Calculated properties

PBE gives the (001) surface of Nb₃N₅ (space group Cmcm) (5.2 Å thick) a surface energy γ of 1.48 J/m2. MACE-MPA-0+D3(BJ) (machine-learned potential) gives PbTiO₃ (space group I4/mcm) a volume per atom of 12.3 A^3/atom. In the lab, PbTiO3 (P4mm) shows a volume of 12.67 Å³/atom (158 K, diffraction). r2SCAN predicts that a neutral copper interstitial (Cuᵢ) in Cs₂SiF₆ (space group Fm3̄m) (36 atoms/cell) has a theoretical max. energy gap near E_F of 2.205 eV and a theoretical HOMO-LUMO energy gap ΔE_HL of 1.090 eV. PBEsol predicts that the (010) surface of Ge₂N₂O (space group Cmc2₁) (5.8 Å thick) has an avg. NN distance r_NN of 1.776 Å, a distance between the top and bottom atomic planes of the slab of 4.338 Å and a separation of the closest pair of atoms of 1.744 Å. LDA predicts that the (112̄0) surface of MgBe₂As₂ (space group P3̄m1) (3.8 Å thick) (remark: doubtful: it includes the strain energy of another functional's geometry) has a surface energy γ of 0.76 J/m2. PBE predicts that the (100) surface of MoMn (space group Cmmm) (6.2 Å film) has an avg. NN distance r_NN of 2.540 Å, a distance between the top and bottom atomic planes of the slab of 4.944 Å and a separation of the closest pair of atoms of 2.478 Å. MACE-MPA-0 (machine-learned potential) predicts that a neutral indium vacancy defect (VIn) in CdInAlO₄ (space group Cm) (28-atom supercell, -1.6% in-plane biaxial strain, (112̄0)-oriented in the ordered crystal's frame, pure-element reservoirs) has an E_f of 7.56 eV. LDA gives TiCoGe (space group P31m) a net spin moment of 0.00 Bohr magnetons per atom. PBE gives PtSi₂C₂Sn (space group Imm2) a volume per atom of 14.4 A^3/atom. r2SCAN gives β-CdIn₂Se₄ (space group I4̄) a theoretical E_g of 1.45 eV. Experimentally, it has a band gap of 1.3 eV (β, indirect, absorption edge). PBEsol gives Hf₂SnSiO₈ (space group Pm) a volume per atom of 11.2 A^3/atom. revPBE predicts that Al3Ir (space group P63/mmc) has a DOS within ~0.4 eV of E_F of 0.297 states/eV per atom. PBEsol gives the (112̄0) surface of wurtzite AlSb (space group P6₃mc) (10.9 Å thick) an EA of 3.94 eV. As measured, AlSb (zincblende, F-43m) has an electron affinity of 3.65 eV. r2SCAN gives La₃ZnO₄ (space group P4̄3m) a ΔE_f of -2.64 eV atom⁻¹. HSE06@PBE predicts that wulfenite (PbMoO₄) (space group I4₁/a) has a theoretical smallest valence-to-conduction band gap at the same k-point of 4.281 eV. optB88-vdW gives a neutral native mercury interstitial (Hgᵢ) in HgBa₂CuO₄ (space group P4/mmm) (32-atom host supercell, chemical potentials taken from the elemental phases) (remark: doubtful: it includes the strain energy of another functional's geometry) an E_f of 1.13 eV. PBE gives O substituting for N (site 4 of 4) in Ga5AlN4P2 (space group P3m1) (25% O) a length of lattice vector a of 3.475 Å, a unit-cell edge length c of 17.00 Å, a ⟨d⟩ from the doped site to its 4 NNs of 2.080 Å and a relative change in volume per atom of 3.422 %. PBE predicts that the (11-20) surface of Sc2CSe (space group P3m1) (7.6 Å film) has an E_vac − E_VBM of 3.84 eV. PBEsol predicts that tetradymite (Bi2Te2S) (space group R-3m) (remark: doubtful: the gap is so narrow that the bands may be inverted) has an electron effective mass of 0.07 m₀. PBE+D3(BJ) gives In₆Se₃Te₂S (space group Cm) a ΔE_f of -0.42 eV atom⁻¹. PBEsol predicts that HfTiN (space group Cmmm) has a bulk modulus B_0 of 213 GPa. MACE-MPA-0 (machine-learned potential) gives a neutral potassium vacancy defect (VK) in KCuNb₂O₆ (space group R32) (40-atom host supercell, chemical potentials taken from the elemental phases) an E_f of 2.04 eV. LDA gives an atomically thin sheet of ZrSeTe (space group P3m1) (thickness 1 layer) a cleaving energy of 0.26 J/m2. r²SCAN+rVV10 predicts that an atomically thin sheet of InGaSe₂ (space group P3̄m1) (3L) (remark: doubtful) has an EA of 4.53 eV.